{"formula": "Ba4SbTe2F", "sg": "I4/mmm", "xc": "hybrid DFT (HSE06)", "ΔEf [eV atom⁻¹]": -2.00}
{"formula": "VW2HfO8", "sg": "C222", "case": "on the lattice of HfTi2VO8", "xc": "SCAN", "magnetization M [μ_B/atom]": 0.14}
{"formula": "CdBaH4F8", "sg": "F222", "xc": "EV93", "remark": "doubtful", "hole effective mass mh* harmonically averaged over directions [mₑ]": 5.522}
{"formula": "ZnTlI3", "sg": "C2/m", "xc": "rev-vdW-DF2", "volume per atom [Å3/atom]": 38.4}
{"formula": "CdMgGe", "sg": "F-43m", "case": "+1.5% uniaxial strain along [111]", "xc": "DFT-PBEsol", "calculated electronic band gap [eV]": 0.00}
{"formula": "TiRh4ZnCdAl", "sg": "P4mm", "case": "+1% uniaxial strain along [001]", "xc": "DFT-PBEsol", "volume per atom [Å3/atom]": 14.2}
{"formula": "Al5InPAs5", "sg": "Pmm2", "xc": "hybrid DFT (HSE06)", "calculated electronic band gap [eV]": 1.96}
{"formula": "HgCd2Mg3Se6", "sg": "P3m1", "case": "at 4 GPa", "xc": "ωB97X", "calculated electronic band gap [eV]": 6.11}
{"formula": "Pt2SnZrSe8", "sg": "C2/m", "xc": "OFR2", "remark": "doubtful: it includes the strain energy of another functional's geometry", "ΔEf [eV atom⁻¹]": -0.66}
{"formula": "V2SnSrO8", "sg": "P-3m1", "xc": "DFT (r2SCAN)", "remark": "doubtful: the cell's symmetry or starting geometry may have kept it from a lower structure", "cell length a [angstrom]": 5.570}
{"formula": "AgCa2", "sg": "P-62m", "xc": "PET-OMAD-S (machine-learned potential)", "VRH shear modulus G [GPa]": 13.24, "Young's modulus (Voigt–Reuss–Hill average) [GPa]": 34.62, "energy difference ΔE with respect to the I4/mcm phase [meV/atom]": 10.74, "Hill-averaged Poisson ratio": 0.308, "polycrystalline P-wave velocity [km s⁻¹]": 3.659, "aggregate shear-wave velocity VS [km s⁻¹]": 1.928}
{"formula": "CaBa2N2", "sg": "I4/mmm", "xc": "rSCAN", "D(E) averaged from about 0.2 eV below to about 0.2 eV above EF [states/eV per atom]": 0.841}
{"formula": "GaIrRuCr", "sg": "R3m", "case": "+2% uniaxial strain along [1-100]", "xc": "hybrid DFT (HSE06)", "remark": "doubtful: the result may have an error that comes from the set-up or the analysis", "largest single-site spin moment (m_max) [μ_B]": 2.679}
{"formula": "cooperite (PtS)", "case": "+0.75% biaxial strain in the (001) plane", "measured": "unstrained PtS (P42/mmc): volume = 18.36 Å³/atom (diffraction)", "xc": "rSCAN", "volume per atom [Å3/atom]": 18.8}
{"formula": "CaFeO2", "sg": "P4/mmm", "case": "at 4 GPa", "xc": "OFR2", "spin polarization around the Fermi energy [%]": -63.72, "largest single-site spin moment (m_max) [μ_B]": 2.907}
{"formula": "ZnCd7SeTe7", "sg": "R3m", "xc": "DFT (r2SCAN)", "calculated electronic band gap [eV]": 0.85}
{"formula": "Mg3Zr2Hf", "sg": "I4/mmm", "case": "-1% biaxial strain in the (110) plane", "xc": "DFT (r2SCAN)", "cell length a [angstrom]": 4.962, "cell parameter along the c axis [angstrom]": 20.86, "mass per unit volume [g/cm3]": 5.614, "avg. NN distance rNN [angstrom]": 3.018, "shortest center-to-vertex distance in the Mg coordination polyhedron [angstrom]": 3.014, "first-shell Mg bond distance (max.) [angstrom]": 3.038}
{"formula": "Ga4LiNa3C4", "sg": "P-6m2", "xc": "PET-OMAD-S (machine-learned potential)", "stiffness matrix element C44 [GPa]": 5.04, "Hill-averaged Poisson ratio": 0.321}
{"formula": "Hg2SeTe", "sg": "P-4m2", "case": "P-4m2 order with 67% unlike pairs", "xc": "DFT (r2SCAN)", "E_rel (reference: P-4m2 ordering, 33% unlike pairs) [meV/atom]": 2.705}
{"formula": "In2MgSe4", "sg": "I-4", "xc": "rev-vdW-DF2", "energy difference ΔE with respect to the R-3m phase [meV/atom]": 3.03}
{"formula": "Zn6CdSe7", "sg": "R3m", "xc": "hybrid DFT (HSE06)", "cell length a [angstrom]": 4.070, "cell parameter along the c axis [angstrom]": 70.11, "mass per unit volume [g/cm3]": 5.238, "avg. NN distance rNN [angstrom]": 2.477, "shortest center-to-vertex distance in the Se coordination polyhedron [angstrom]": 2.461, "first-shell Se bond distance (max.) [angstrom]": 2.644}
{"formula": "CuSrGe", "sg": "P63/mmc", "xc": "vdW-DF-C09", "volume per atom [Å3/atom]": 23.0}
{"formula": "Zn5Hg2S5Se2", "sg": "R3m", "xc": "MACE-MPA-0 (machine-learned potential)", "volume per atom [Å3/atom]": 23.0}
{"formula": "TiMo3Se6Te2", "sg": "Cm", "xc": "r²SCAN+D3(BJ)", "D(E) averaged from about 0.4 eV below to about 0.4 eV above EF [states/eV per atom]": 0.280}